DFT results

| crystal | symmetry | case | method | remark | result | lab value |
|---|---|---|---|---|---|---|
| orthorhombic Cd3Zn5Te8 | Pmm2, No. 25 | point defect I_Te (site 5 of 6), 1 out of 16 | r2SCAN meta-GGA | - | calculated largest spacing between adjacent energy levels near the Fermi level 1.393 eV; calculated HOMO-LUMO gap 0.000 eV | - |
| monoclinic Ag2SiS3 | P2_1/c, No. 14 | point defect Sb_S (site 3 of 3), 1 out of 12 | r2SCAN meta-GGA | - | calculated largest spacing between adjacent energy levels near the Fermi level 1.097 eV; calculated HOMO-LUMO gap 0.227 eV | - |
| wolframite-type ScTaO4 | P2/c, No. 13 | point defect Pt_Sc, with 25% platinum | DSH | - | calculated largest spacing between adjacent energy levels near the Fermi level 2.621 eV; calculated HOMO-LUMO gap 2.621 eV; total spin moment m_s of the cell 1 μ_B; highest spin magnetic moment among all atomic sites 0.635 μ_B | - |
| CaIrO3-type MgGeO3 | - | point defect Fe_Ge, 1 out of 6 | HSE06 hybrid DFT | doubtful: the run may have ended in a false, metastable or unconverged electronic or spin state | calculated largest spacing between adjacent energy levels near the Fermi level 2.704 eV; calculated HOMO-LUMO gap 2.704 eV; total spin moment m_s of the cell 2 μ_B; highest spin magnetic moment among all atomic sites 2.047 μ_B | undoped MgGeO3 (Pbca): optical gap = 5.68 eV (polycrystal, 295 K, diffuse reflectance) |
| triclinic CsH2N | P1, No. 1 | neutral point defect H_i, 52-atom host supercell | SCAN+rVV10 | - | calculated largest spacing between adjacent energy levels near the Fermi level 1.987 eV; calculated HOMO-LUMO gap 0.000 eV | - |
| tetragonal Li5PS | P4/mmm, No. 123 | point defect Ge_P, 1 out of 8 | DFT (PBEsol) | doubtful | calculated largest spacing between adjacent energy levels near the Fermi level 0.938 eV | - |
| orthorhombic MgCdZnSe3 | Imm2, No. 44 | neutral point defect H_i, 30-atom host supercell | r2SCAN meta-GGA | doubtful | calculated largest spacing between adjacent energy levels near the Fermi level 0.997 eV | - |
| trigonal InSiS3 | P-31m, No. 162 | point defect Al_Si, 1 out of 6 | DFT-LDA | doubtful | calculated largest spacing between adjacent energy levels near the Fermi level 0.365 eV | - |
| cubic K3ReH6 | Fm-3m, No. 225 | - | r2SCAN meta-GGA | doubtful: the cells may differ in a second way, such as a distortion that only some of them made, so their differences needn't come from the stated change | calculated largest spacing between adjacent energy levels near the Fermi level 1.761 eV | - |
| hexagonal LiO | P63/mmc | Re substituting for Li (site 1 of 2), 1 in 16 | TASK | - | calculated largest spacing between adjacent energy levels near the Fermi level 2.725 eV; calculated HOMO-LUMO gap 1.368 eV | undoped LiO (P63/mmc): optical gap = 3.0 eV (powder, 295 K, UV/Vis diffuse reflectance) |
| orthorhombic In3GaAs3Sb | Amm2, No. 38 | neutral point defect Ga_In (next to 4 As), 32-atom host supercell | HSE06 hybrid DFT | - | calculated largest spacing between adjacent energy levels near the Fermi level 0.247 eV; calculated HOMO-LUMO gap 0.247 eV | - |
| monoclinic Tl4ZrTe4 | C2/m, No. 12 | point defect Sb_Te (next to 4 Tl and 2 Zr), 1 out of 12 | SCAN+rVV10 | - | calculated largest spacing between adjacent energy levels near the Fermi level 0.207 eV; calculated HOMO-LUMO gap 0.000 eV | - |
| monoclinic Pb2HgS2I2 | C2/m, No. 12 | neutral point defect V_Pb, 35-atom host supercell | HSEsol | - | calculated largest spacing between adjacent energy levels near the Fermi level 2.241 eV; calculated HOMO-LUMO gap 0.000 eV; total spin moment m_s of the cell 2 μ_B; highest spin magnetic moment among all atomic sites 0.418 μ_B | - |
| kesterite-type Cu2ZnSnSe4 | - | point defect Cl_Se, 1 out of 20 | r2SCAN meta-GGA | - | calculated largest spacing between adjacent energy levels near the Fermi level 0.334 eV; calculated HOMO-LUMO gap 0.000 eV | undoped Cu2ZnSnSe4 (I-4): band gap = 1.0 eV |
| orthorhombic LaAuS2 | Pbcm, No. 57 | - | HSE06 hybrid DFT | - | calculated largest spacing between adjacent energy levels near the Fermi level 2.082 eV; calculated HOMO-LUMO gap 2.082 eV | - |
| monoclinic WMo3S3Se5 | Pm, No. 6 | point defect Cl_S (site 1 of 3), 1 out of 6 | GFN1-xTB (tight binding) | doubtful: it relaxed to a cell whose proportions differ from the given one's by over 8% | calculated largest spacing between adjacent energy levels near the Fermi level 0.509 eV; calculated HOMO-LUMO gap 0.000 eV | - |
| CsAuCdSe2 | C2/m | neutral Cd-on-Au antisite, 30-atom cell | SCAN+rVV10 | - | calculated largest spacing between adjacent energy levels near the Fermi level 1.692 eV; calculated HOMO-LUMO gap 0.000 eV | - |
| In5GaN6 | P2 | neutral N vacancy (next to 4 In), 24-atom cell | r2SCAN meta-GGA | - | calculated largest spacing between adjacent energy levels near the Fermi level 1.144 eV; calculated HOMO-LUMO gap 0.000 eV | - |
| tetragonal Cu2InAlS4 | I-42m, No. 121 | - | WC | - | calculated largest spacing between adjacent energy levels near the Fermi level 0.673 eV; calculated HOMO-LUMO gap 0.673 eV | - |
| tetragonal KTlCl2 | P4/mmm, No. 123 | - | mBJ | - | calculated largest spacing between adjacent energy levels near the Fermi level 3.217 eV; calculated HOMO-LUMO gap 3.217 eV | - |
| tetragonal perovskite KNbO3 | - | point defect Cs_K, 1 out of 8 | HSE06 hybrid DFT | - | calculated largest spacing between adjacent energy levels near the Fermi level 2.890 eV; calculated HOMO-LUMO gap 2.890 eV | - |
| monoclinic NaYCoWO6 | P2_1, No. 4 | neutral point defect V_Y, 40-atom host supercell | HSE06 hybrid DFT | doubtful | calculated largest spacing between adjacent energy levels near the Fermi level 1.444 eV | - |
| cubic Ra2YOsO6 | Fm-3m, No. 225 | point defect Se_O, 1 out of 18 | r2SCAN meta-GGA | not the ground state | calculated largest spacing between adjacent energy levels near the Fermi level 0.416 eV; calculated HOMO-LUMO gap 0.416 eV | - |
| monoclinic Ag2TeS3 | Cc, No. 9 | - | HISS | - | calculated largest spacing between adjacent energy levels near the Fermi level 2.736 eV; calculated HOMO-LUMO gap 2.736 eV | - |
| KNaLaNbO5 | P4/nmm | Ru substituting for Nb, 1 in 4 | HSE12s | - | calculated largest spacing between adjacent energy levels near the Fermi level 3.192 eV; calculated HOMO-LUMO gap 3.192 eV; total spin moment m_s of the cell 3 μ_B | - |
| monoclinic Al2S2ClBr | Cm, No. 8 | point defect Se_S (site 2 of 2), 1 out of 12 | HSE06+D3(BJ) | - | calculated largest spacing between adjacent energy levels near the Fermi level 4.449 eV; calculated HOMO-LUMO gap 4.449 eV | - |
| CaMgPO4F | C2/c | - | B1WC | - | calculated largest spacing between adjacent energy levels near the Fermi level 7.375 eV; calculated HOMO-LUMO gap 7.375 eV | - |
| trigonal HfSn2Pt2S10 | P3m1, No. 156 | neutral point defect Cu_i, 45-atom host supercell | HSE06 hybrid DFT | - | calculated largest spacing between adjacent energy levels near the Fermi level 0.476 eV; calculated HOMO-LUMO gap 0.000 eV | - |
| monoclinic Ba3WO5Cl2 | P2_1/m, No. 11 | - | r2SCAN+D3(BJ)-ATM | - | calculated largest spacing between adjacent energy levels near the Fermi level 4.136 eV; calculated HOMO-LUMO gap 4.136 eV | - |
| B-Ta2O5 | - | point defect Mo_Ta, with 25% molybdenum | GW (G0W0@r2SCAN) | - | calculated largest spacing between adjacent energy levels near the Fermi level 1.958 eV; calculated HOMO-LUMO gap 1.552 eV | undoped Ta2O5 (phase not stated): band gap = 4.0 eV (approximate) |
| β-Ga2Se3 | Cc, No. 9 | - | r2SCANh | - | calculated largest spacing between adjacent energy levels near the Fermi level 2.182 eV; calculated HOMO-LUMO gap 2.182 eV | band gap = 2.04 eV (β, 77 K, indirect, electroabsorption) |
| orthorhombic La3AlO6 | Cmc2_1, No. 36 | point defect Se_O (site 3 of 4), 1 out of 24 | HSE06 hybrid DFT | - | calculated largest spacing between adjacent energy levels near the Fermi level 5.034 eV; calculated HOMO-LUMO gap 5.034 eV | - |